At the DFT (HSE06) level, Li3As4O12 in C2/m (start: HSE06) shows a HSE06 generalized Kohn–Sham gap underlying the G₀W₀ calculation of 1.44 eV.
At the r2SCAN+rVV10 level, Rb2CuAlAs2 in Ibam shows a ρ_calc of 4.57 g/cc, an energy above the convex hull of competing phases of 65 meV/atom and a cohesive energy of the solid of 3.12 eV atom⁻¹.
According to r2SCAN, Mn2Fe3 in C2/c has a maximum local magnetic moment of 3.61 μ_B, a Js of 2.78 T, a spin polarization ratio at the Fermi energy (absolute value) of 47 % and an E(lowest non-FM order) − E(FM) of 44 meV per magnetic atom.
At the r2SCAN level, Ac2CoO4 in I4/mmm shows a ρ_calc of 8.61 g/cc, an energy above the convex hull of competing phases of 55 meV/atom and a cohesive energy of the solid of 6.17 eV atom⁻¹.
According to DD-r2SCANH with spin-orbit coupling, BaThAlP3 in Cmcm has a computed E_gap of 1.25 eV.
At the HSE06 level, HfB2O5 in P3_121 shows a computed E_gap of 5.68 eV.
According to r2SCAN+rVV10, Cd2GeTe4 in I-4 has a V/N of 32.8 Å^3/atom.
At the HSE06 with spin-orbit coupling where it matters, averaged at 300 K, over all directions level, InGa3N4 in P-43m shows an average hole effective mass (HSE06) of 1.18 m_0.
According to r2SCAN, Ni2RuRe3O11F in P-1 has a maximum local magnetic moment of 1.58 μ_B, a Js of 0.00 T, a spin polarization ratio at the Fermi energy (absolute value) of 0.00 % and an E(lowest non-FM order) − E(FM) of -23 meV per magnetic atom.
At the r2SCAN+rVV10 level, AgMgZnAlTe4 in I-4 shows an incompressibility of 47 GPa.
According to r2SCAN+rVV10, AlTaO4 in I41md has an incompressibility of 243 GPa.
At the r2SCAN level, NiGe64 in R-3m shows a formation energy from the elements of 0.02 eV atom⁻¹.
At the HSE06 level, orthorhombic SmF3 (remark: 4f levels left out) shows a computed E_gap of 10.17 eV.
At the r2SCAN level, a (112)-oriented surface of CaCoPt5Sb in P4/mmm (remark: on (112), O next to Ca, H to Pt) shows a ΔE‡_diss(H2O*, r²SCAN) of 0.68 eV and a H2O dissociation TS energy (r2SCAN) of -0.13 eV.
According to r2SCAN, Mo6Ni6C in Fd-3m has a magnetic moment per atom of 0.00 μB per atom.
According to r2SCAN, CeThZr4N8 in Amm2 has a magnetic moment per atom of 0.00 μB per atom.
At the rev-vdW-DF2 level, NaYS4 in P4/nbm shows a magnetic moment per atom of 0.00 μB per atom.
According to r2SCAN, Sr5O4 in I4/m has a computed E_gap of 0.09 eV.
According to HSE06, YSc3O6 in Ia-3 has a V/N of 12.6 Å^3/atom.
At the r2SCAN level, Rb2BaSc9Hf6N18 in P-31m shows a ρ_calc of 7.36 g/cc, a cohesive energy of the solid of 6.44 eV atom⁻¹ and a N(EF) of 0.084 per eV per atom.
Experimentally, CuRh2O4 (I41/amd) has an ordered moment of 0.56 μB (for Cu, reduced by quantum fluctuations, at 4 K, by neutron diffraction, on a powder). At the r2SCAN level, tetragonal spinel CuRh2O4 shows a maximum local magnetic moment of 0.43 μ_B, a Js of 0.15 T, a spin polarization ratio at the Fermi energy (absolute value) of 94 % and an E(lowest non-FM order) − E(FM) of 11 meV per magnetic atom.
According to r2SCAN+rVV10, CsScHf3N5 in P2/m has a V/N of 13.6 Å^3/atom.
According to r2SCAN+rVV10, Sr2PBr in R-3m has a formation energy from the elements of -1.83 eV atom⁻¹.
According to RPBE, a (100)-oriented surface of ordered Ga0.75Al0.25Sb in P-43m (remark: relaxed again to a volume 8% larger than its try's) has a RPBE-calculated carbon adsorption energy ΔE_C* of 4.16 eV.
At the r2SCAN level, RuSb2O6 in P4_2/mnm shows a ρ_calc of 6.98 g/cc, an energy above the convex hull of competing phases of 92 meV/atom, a cohesive energy of the solid of 4.47 eV atom⁻¹ and a N(EF) of 0.32 per eV per atom.
According to r2SCAN, Sc32N31 in Pm-3m (no spin) has a formation energy from the elements of -2.15 eV atom⁻¹.
Experimentally, MgV2O6 (C2/m) has a formation enthalpy of -2200 kJ/mol (298 K, Kubaschewski's thermochemical tables). According to r2SCAN+U+rVV10, brannerite-type MgV2O6 has a formation energy from the elements of -2.53 eV atom⁻¹.
At the r2SCAN level, GeTa2O6 in Cc shows an incompressibility of 124 GPa.
At the r2SCAN level, Sc2Zr3Si3 in P6_3/mcm shows a magnetic moment per atom of 0.00 μB per atom.
According to r2SCAN, MnPd4In in P2_1/m has an incompressibility of 150 GPa.
According to r2SCAN, Ti5Si3B in P6_3/mcm has a V/N of 13.9 Å^3/atom.
According to a hybrid's calculation of iron's light (HSE06 ΔSCF on r2SCAN+U's structure), double perovskite Sr2MgWO6 in I4/m (ion: Fe3+, site: Mg) has an Eem(Fe³⁺) of 1.15 eV.